Formula, Symmetry, Case, experiment, Theory, Remark, Result
C2As2F12N2Te4, P21/c, pressurized to 3 GPa, -, r²SCAN+D3(BJ), -, CBM effective mass 1.26 m0
Cu2TlRbH4, F-43m, at the lattice parameters of RbKCu2H4, -, DFT (PBEsol), -, calculated Eg (direct) 1.435 eV
ordered Cs1.5Rb0.5IrClBr5, Pmm2, pressurized to 8 GPa, -, BEEF-vdW, doubtful: the smearing may have much effect on the result, net magnetic moment μ 0.10 Bohr magnetons per atom
Mn4WTi5, P4/mmm, pressurized to 8 GPa, -, DFT (PBEsol), -, calculated band gap 0.00 eV
C2H6N10O2, P-1, -, -, DD-r²SCANH, -, calculated Eg (direct) 6.493 eV
monoclinic barium bismuth oxide, C2/m, uniaxial [001] strain of +1.5%, -, r2SCAN meta-GGA, -, E_strained − E_unstrained 1.804 meV atom⁻¹; stress along the uniaxial loading direction (positive for tension) 2.349 GPa
Nb3CoNi2Si3, P3m1, -1% biaxial strain in the (0001) plane, -, v2-sregTM, "doubtful: the average over energy may be far from the value at the Fermi level itself, and can even change the other way", "near-Fermi-level density of states (DOS, window half-width ≈ 0.2 eV) 0.534 states/eV per atom"
Pt3Lu2Mg2, R-3m, -, -, PET-OMat-S (machine-learned potential), without LO-TO splitting, top zone-centre optical mode 284 cm^-1
ZnRh4Zr2Sc, R-3m, under biaxial strain of +1.5% in the (11-20) plane, -, PET-MAD-S 1.6 (machine-learned potential), -, volume per atom 16.5 Å^3/atom
PdTe2 (palladium ditelluride), P-3m1, +1.5% [0001]/[1-100] shear strain, "unstrained PdTe2 (P-3m1): band gap 0 eV (a metal, no gap)", AM05, -, calculated band gap 0.00 eV
SeOH2, Pca21, -, -, revTPSS, -, hole effective mass mh* harmonically averaged over directions 1.930 m0
CoNi2CuSn4, P3m1, +3.38% shear strain between [0001] and [11-20], -, r2SCAN meta-GGA, -, average nearest-neighbor distance 2.540 angstrom; shortest Ni–X distance (X in the first shell) 2.506 angstrom; d_max from Ni to its first coordination shell 2.659 angstrom
SnCo, Pm-3m, -, -, HSE06 hybrid DFT, -, volume per atom 15.6 Å^3/atom
Bi3CuAuCo, P-3m1, pressurized to 6 GPa, -, r2SCAN meta-GGA, -, volume change -5.711 %
SnMg2S4, I-42m, -, -, BLYP+D3(BJ), -, volume per atom 23.9 Å^3/atom
SnS2 (stannic sulfide), R-3m, -, SnS2 (P-3m1): bulk modulus 27.9 GPa, vdW-DF-cx, -, bulk modulus B0 36 GPa
cubic BaFeO3, Pm-3m, -, "saturation moment per atom 0.7 μB (cubic perovskite, powder, in a saturating field, magnetisation)", TPSS, -, net magnetic moment μ 0.71 Bohr magnetons per atom
tetragonal TiSnO3, -, -, -, DFT (PBEsol), -, volume per atom 12.9 Å^3/atom
Hf2Si, I4/mcm, -, "formation enthalpy -190 kJ/mol, or -0.65 eV/atom (298 K)", SevenNet-0 (machine-learned potential), -, heat of formation -0.74 eV atom⁻¹
ordered CrS1.5Se0.5, P3m1, -, -, optB88-vdW, -, calculated Eg (direct) 0.551 eV
Nb2O5 (diniobium pentoxide), Pmma, under biaxial strain of +2% in the (001) plane, "Nb2O5 (α): electron mass 4 m_e (oxygen-deficient, n-type, Seebeck effect)", TASK, -, CBM effective mass 0.60 m0
Ni7Ta, Fm-3m, uniaxial [110] strain of -3%, -, r2SCAN meta-GGA, doubtful, net magnetic moment μ 0.29 Bohr magnetons per atom
LiNbO3-type magnesium titanium trioxide, R3c, -, "MgTiO3 (R-3): bulk modulus 161 GPa (single crystal, high-pressure single-crystal X-ray diffraction)", DFT (PBEsol), -, bulk modulus B0 171 GPa
Ni2Ba3O6, I4/mmm, -, -, HLE17, -, net magnetic moment μ 0.18 Bohr magnetons per atom